As measured, YMg (Pm-3m) has a = 3.79 Å (CsCl type, 298 K).
Q: What does BLYP give for CsCl-type YMg?
A: The unit-cell edge length a is 3.828 Å.

Experiment gives Hg7InS6Cl5 (P-1) a volume of 25.02 Å³/atom (293 K, diffraction).
Task: estimate the r²SCAN result for Hg7InS6Cl5 (space group P-1).
Answer: mean atomic volume 26.2 Å³/atom

As measured, ZrIr (Pm-3m) has a volume of 18.26 Å³/atom (diffraction).
Q: What does GGA-PBEsol give for B2 ZrIr?
A: The mean atomic volume is 17.4 Å³/atom.

Measurements on Cr7C3 (trigonal, P31c) find a cohesive energy of 5.35 eV per atom (atomization energy from thermochemical data at 298 K).
Task: estimate the r²SCAN result for orthorhombic heptachromium tricarbide.
Answer: E$_{coh}$ 4.64 eV per atom

Task: estimate the PBE0 result for half-Heusler HfCoSb (space group F$\bar{4}$3m).
Answer: calculated band gap 2.16 eV

Experiment gives GeO2 (P42/mnm) a shear modulus of 150.8 GPa (rutile structure, 298 K, isotropic average), a Young's modulus of 378 GPa (tetragonal, isotropic average), a Poisson's ratio of 0.26 (tetragonal), a C11 of 337.2 GPa (single crystal, ultrasonics), a C12 of 188.2 GPa (rutile structure, 298 K) and a C13 of 187.4 GPa (rutile structure, 298 K).
Q: What does GGA-PBE give for rutile germanium dioxide (space group P4$_2$/mnm)?
A: The aggregate shear modulus is 123 GPa, the Young's modulus of a randomly oriented polycrystal is 307 GPa, the ν$_{iso}$ is 0.248, the C11 is 259 GPa, the C12 is 140 GPa and the C13 is 152 GPa.

Q: What does revPBE give for layered LiCoO2 (space group R-3m) (remark: the highest of several in any direction)?
A: The LO phonon frequency at Γ is 600 1/cm.

Q: What does rev-vdW-DF2 give for Td-tungsten ditelluride?
A: The mean atomic volume is 26.1 Å³/atom.

Q: What does HSE06 give for antifluorite K2O (space group Fm-3m)?
A: The calculated band gap is 3.10 eV.

Q: What does r²SCAN give for KF (space group Fm-3m)?
A: The C33 is 76.7 GPa.

Measurements on GaSb (F-43m) find a band gap of 0.7 eV (zincblende, 300 K).
Q: What does r2SCAN+rVV10 with independent particles and G0W0's gap, where absorption reaches 1 per μm give for gallium antimonide (GaSb) (at the r2SCAN+rVV10 geometry)?
A: The calculated optical band gap is 0.98 eV.

When Sn (Fd-3m) is measured, the bulk modulus is 42.6 GPa (α (diamond cubic)).
Task: estimate the r2SCAN+D4 result for α-tin.
Answer: bulk modulus B 44 GPa

Experiment gives MgF2 (P42/mnm) a highest zone-centre phonon of 515 cm⁻¹ (polarized Raman scattering at room temperature).
Q: What does SCAN give for rutile magnesium fluoride (remark: without LO-TO splitting)?
A: The top zone-centre optical mode is 527 1/cm.

Experimentally, Fe (Im-3m) has a = 2.866 Å (bcc, bulk).
Q: What does rVV10 give for bcc Fe (space group Im-3m)?
A: The unit-cell edge length a is 2.840 Å.

Experiment gives Zn2GeO4 (R-3) a = 14.22, c = 9.48 Å.
Q: What does SCAN give for rhombohedral zinc germanate?
A: The unit-cell edge length a is 14.243 Å and the cell parameter along the c axis is 9.509 Å.

Task: estimate the r2SCANh result for orthorhombic CsCeCdSe$_3$ (space group Cmcm).
Answer: ΔH$_f$ -1.72 eV per atom